Computed values

| formula | symmetry | case | functional | calculated band gap [eV] | experiment |
|---|---|---|---|---|---|
| rock salt zinc(II) oxide (1 1 0) surface | - | 10.7 Å thin film | BLYP | 0.00 | bulk ZnO (P63mc): band gap = 3.35 eV (300 K) |
| Sn2NaAs2 | C2/m, #12 | - | DFT-PBE | 0.00 | Sn2NaAs2 (R-3m): band gap = 0 eV (a metal, no gap) |